DFT results

compound & space group & system & theory & remark & result & experimental value \\
\hline
CdMg$_{2}$Se$_{2}$Te$_{2}$Zn & Pmm2 & - & WC & - & computed E$_{g}$^dir 1.130 eV & - \\
BrClGeY$_{2}$ & C2/m & - & OFR2 & - & computed energy band gap 0.22 eV & - \\
CsMgBr3 & P63/mmc & on the lattice of CsMgI3 & vdW-DF3-opt1 & without LO-TO splitting & ω$_{max}$(Γ) 283 1/cm & - \\
BaCuGeSn$_{2}$ & I4mm & - & DFT (PBEsol) & - & speed of sound (shear waves, polycrystal) 2.179 km/s; Debye characteristic temperature from elastic data 250.3 K & - \\
CdMgTe$_{6}$Zn$_{4}$ & P3m1 & - & DFT-LDA & - & formation enthalpy -0.46 eV/atom & - \\
Au2SnCuIn2 & C2 & - & r2SCAN-L & doubtful: it includes the strain energy of another functional's geometry & formation enthalpy 0.01 eV/atom & - \\
NiPt$_{3}$ & Pm-3m & in the TaPt$_{3}$ lattice & DFT (r2SCAN) & without LO-TO splitting & ω$_{max}$(Γ) 154 1/cm & - \\
diiron trioxide (Fe$_{2}$O$_{3}$) & R-3c & - & BLYP & doubtful: it includes the strain energy of another functional's geometry & formation enthalpy -1.24 eV/atom & formation enthalpy = -825 kJ/mol (dehydrated at 400 C) \\
gallium monoarsenide (GaAs) & - & (110) in-plane biaxial strain of +2% & GFN1-xTB (tight binding) & - & V/N 24.8 A^3/atom & unstrained GaAs (F-43m): volume = 22.59 Å³/atom (diffraction) \\
orthorhombic perovskite lanthanum yttriate & - & (001) in-plane biaxial strain of +2.4% & DFT (PBEsol) & without LO-TO splitting & ω$_{max}$(Γ) 588 1/cm & - \\
AlPbP & P3m1 & - & DFT-LDA & doubtful: it includes the strain energy of another functional's geometry & formation enthalpy -0.16 eV/atom & - \\
Ba3Sb2O8 & R-3m & +2.4% biaxial strain in the (0001) plane & AK13 & - & computed E$_{g}$^dir 4.146 eV & - \\
Cl$_{4}$LiY & C2/m & - & rVV10 & - & computed E$_{g}$^dir 3.651 eV & - \\
MgGa2SnN4 & Pmm2 & - & DFT-LDA & - & m$_{e}$* 0.13 m₀ & - \\
NbRh2 & Fd-3m & - & MACE-MPA-0 (machine-learned potential) & without LO-TO splitting & ω$_{max}$(Γ) 304 1/cm & - \\
Ni$_{2}$PdRu & P4/mmm & in the MnPdNi$_{2}$ lattice & r2SCAN+rVV10 & - & spin polarization P close to the Fermi level -58.43 %; maximum atom-resolved spin moment 1.974 Bohr magnetons & - \\
alpha-dilithium oxide & - & - & r2SCAN+D3(BJ) & - & V/N 7.7 A^3/atom & volume = 8.22 Å³/atom (diffraction) \\
Co$_{3}$Ni & Pm-3m & at 4.5 GPa & DFT (PBEsol) & - & min. optical phonon freq. at Γ (imag. as negative) 191.9 1/cm & - \\
TaIrGe & F-43m & - & DD-PBE0 & - & computed energy band gap 1.22 eV & band gap = 1.64 eV (cubic half-Heusler (LiAlSi-type), ceramic, 300 K, UV-vis diffuse reflectance) \\
AgAlIn$_{4}$Se$_{8}$ & P-42m & - & optB88-vdW & doubtful: the gap is so narrow that the bands may be inverted & harmonic mean of the directional hole effective masses 1.006 m₀ & - \\
NaCuAsO4 & I-4 & - & PBEsol+U & - & net magnetic moment μ 0.15 μB per atom & - \\
monoclinic NiP2 & C2/c & - & M06-SX & doubtful: the k-points may have missed a band edge, or a crossing of bands & computed energy band gap 1.53 eV & band gap = 0.73 eV (optical absorption edge at room temperature) \\
Ga$_{4}$La$_{2}$LuZr$_{3}$ & C222 & - & PET-OMAD-S (machine-learned potential) & - & V/N 23.4 A^3/atom & - \\
MgZn3Se3Te & Pmm2 & - & DFT (PBEsol) & doubtful & static dielectric constant 9.9 & - \\